Computed values

Task: estimate the r2SCAN+rVV10 result for orthorhombic Pd3Pb2Sb (Cmc21).
Answer: E_form -0.36 eV atom⁻¹

Task: estimate the r2SCAN+U result for tetragonal lithium nickel vanadate (LiNiVO4) (P4122) (temperature: 300).
Answer: relative weight of four-phonon processes in the scattering of heat-conducting phonons at 300 K (r2SCAN+U Boltzmann transport) 4.1 % and thermal-conductivity-weighted median phonon mean free path Λ50 at 300 K (Boltzmann transport, r2SCAN with Hubbard U) 27.7 nm

Task: estimate the r²SCAN result for monoclinic Ba2In2Sb3 (C2/m).
Answer: magnetic moment 0.00 μB per atom

Task: estimate the r2SCAN+rVV10 result for a (101)-oriented orthorhombic HfZr2N4 surface (Pnma).
Answer: surface energy γ 2.11 J/m2

Q: What does r2SCAN+U give for orthorhombic Ca3In2O6 (Pmc21)?
A: The bulk modulus K is 125 GPa.

Task: estimate the r²SCAN result for hexagonal Th5CSb3 (P63/mcm).
Answer: magnetic moment 0.00 μB per atom

Task: estimate the HSE06 result for triclinic BaIrO4 (P-1).
Answer: calculated band-gap energy 1.79 eV

Task: estimate the Boltzmann equation in r2SCAN result for In5SnSb3Te (P1) (remark: without scattering by electrons).
Answer: ratio of maximum to minimum directional lattice thermal conductivity at 300 K from the Boltzmann transport equation with the r2SCAN functional 1.02, κ_lat along the lowest-conductivity axis (T = 300 K, BTE, r²SCAN) 5.83 W/m·K and κl,avg (300 K, phonon BTE, r2SCAN) 5.91 W/m·K

Task: estimate the r²SCAN result for a (001)-oriented tetragonal Ti4MoN4 surface (I4/m).
Answer: work function 3.02 eV

Q: What does HSE06 give for CdGaSbTe (R3m) (temperature: 300)?
A: The c-axis lattice thermal conductivity at 300 K from the Boltzmann transport equation with HSE06 is 6.88 W/m·K.

Task: estimate the r²SCAN result for Ni5GaAl2 (Cmmm).
Answer: magnetic moment 0.00 μB per atom

Q: What does PBEsol, for the best-conducting or the mean polarisation give for hexagonal Sc2ZnN (P63/mmc) (wavelength: 633, thickness: 10)?
A: The lowest plasmon resonance energy (max-conductivity or avg. polarization) is 2.01 eV.

Task: estimate the r²SCAN result for Ti2CS MAX phase.
Answer: G 141 GPa and Young's modulus 339 GPa
Experiment gives it a shear modulus of 125 GPa (211 MAX phase) and a Young's modulus of 290 GPa (211 MAX phase).

Task: estimate the r²SCAN result for trigonal Ba4Co2O9 (P-3m1) (remark: the magnetic order is undecided).
Answer: magnetic moment 0.00 μB per atom

Task: estimate the Boltzmann equation in PET-MAD, on a structure that the potential relaxed and DFT didn't result for monoclinic Mg2CdS3 (Cc) (temperature: 300).
Answer: mean LTC at 300 K (phonon Boltzmann equation, machine-learned force field) 7.91 W/m·K, largest principal value of the lattice thermal conductivity tensor at 300 K (machine learning interatomic potential, phonon BTE) 9.12 W/m·K, MLIP-BTE phonon thermal conductivity at 300 K, minimised over all directions 6.41 W/m·K, ratio of largest to smallest principal lattice thermal conductivity at 300 K from the phonon Boltzmann equation with a machine-learnt potential 1.42, direction-averaged LTC in the isotopically pure limit at 300 K (MLP-based phonon BTE) 8.11 W/m·K and avg. phonon linewidth/frequency (300 K, BTE, ML potential) 1.10 %

Q: What does r²SCAN give for a (110)-oriented orthorhombic SrRh2Ga2 surface (Fddd)?
A: The work function is 3.68 eV.

Q: What does r²SCAN give for Ba5O(AsO4)3 (P63/m)?
A: The E_form is -2.45 eV atom⁻¹.

Task: estimate the r2SCAN+U result for spinel ZnFe2O4 (Fd-3m).
Answer: thermal-conductivity-weighted median phonon mean free path Λ50 at 300 K (Boltzmann transport, r2SCAN with Hubbard U) 166.5 nm, relative weight of four-phonon processes in the scattering of heat-conducting phonons at 300 K (r2SCAN+U Boltzmann transport) 5.7 % and increase in κL for isotopically pure versus natural material at 300 K in r2SCAN+U 1.59 %

Task: estimate the r2SCAN+rVV10 result for kotulskite (PdTe) (P63/mmc).
Answer: calculated density 9.04 g/cm^3, decomposition energy ΔEd (compound minus competing phases) 15 meV atom⁻¹, atomization energy per atom 3.81 eV atom⁻¹ and N(EF) 0.52 per eV per atom
Experimentally, it has a density of 9.18 g/cm³ (kotulskite, nickeline type) and a cohesive energy of 626 kJ/mol (heats of formation).

Task: estimate the r2SCAN+rVV10 result for orthorhombic PbCu2TeSe2 (Cmc21).
Answer: G 7 GPa and Young's modulus 19 GPa

Task: estimate the strained cells' stresses (r2SCAN+U+rVV10) result for tetragonal CaCu2O4 (I41/a).
Answer: longitudinal elastic modulus (AMSET input) 215 GPa

Task: estimate the first-order quasi-harmonic phonons in HSE06 (with r2SCAN's k-mesh correction) result for double perovskite lanthanum zinc titanate.
Answer: mean atomic volume at 300 K from the HSE06 hybrid functional with lattice vibrations included 12.48 Å^3/atom and proportion of the positive thermal expansion contribution cancelled by negative-Grüneisen phonons at 300 K in HSE06 0.00 %
In experiments on La2ZnTiO6 (P21/c), the volume is 12.33 Å³/atom (diffraction).

Q: What does Boltzmann equation in PET-OMat, on a structure that the potential relaxed and DFT didn't give for trigonal TmCuTe2 (P3m1) (temperature: 300, grain: 20)?
A: The proportion of lattice thermal conductivity due to interband phonon tunnelling at 300 K (Boltzmann transport, machine-learned interatomic potential) is 4.00 %, the 4ph share of the total scattering rate of heat-carrying phonons at 300 K (phonon BTE with an ML potential) is 16.0 %, the mean free path above which phonons carry half of the heat at 300 K (Boltzmann transport, machine-learned potential) is 56.3 nm, the a-axis lattice thermal conductivity at 300 K (BTE, machine-learned potential) is 2.39 W/m·K, the κ_lat along the b axis at 300 K from the phonon Boltzmann equation with a machine-learned potential is 2.39 W/m·K and the κL along c at 300 K (MLIP-BTE) is 2.09 W/m·K.

Q: What does HSE06 give for tetragonal AgCuHgSiS4 (I-4)?
A: The calculated band-gap energy is 1.98 eV.

Q: What does r2SCANh give for Ba2Nb2O7 (Cmcm) (remark: without LO-TO splitting)?
A: The highest optical phonon frequency at Γ is 884 cm^-1.

Q: What does r2SCAN+rVV10 give for realgar (tetraarsenic tetrasulfide)?
A: The magnetic moment is 0.00 μB per atom.

Q: What does r²SCAN give for orthorhombic Ru2Sn3 (Pbcn)?
A: The calculated density is 9.72 g/cm^3, the decomposition energy ΔEd (compound minus competing phases) is -10 meV atom⁻¹ and the atomization energy per atom is 4.63 eV atom⁻¹.

Q: What does HSE06 give for orthorhombic indium tungstate?
A: The ion-clamped dielectric constant is 2.67, the lowest optical phonon frequency at Γ is 29 cm^-1 and the highest optical phonon frequency for q → 0 including the nonanalytic term is 1055 cm^-1.

Q: What does HSE06 give for triclinic Lu3CuO6 (P-1)?
A: The V/N is 12.3 Å^3/atom.

Q: What does r²SCAN give for a (100)-oriented orthorhombic TlAgS surface (Pnma)?
A: The ionization potential is 3.92 eV.

Q: What does r²SCAN give for Ba2GaGe (Amm2)?
A: The calculated density is 5.05 g/cm^3, the decomposition energy ΔEd (compound minus competing phases) is 33 meV atom⁻¹, the atomization energy per atom is 3.31 eV atom⁻¹ and the N(EF) is 0.40 per eV per atom.

Q: What does r²SCAN give for rhombohedral ZnMnF6 (R-3)?
A: The bulk modulus K is 36 GPa.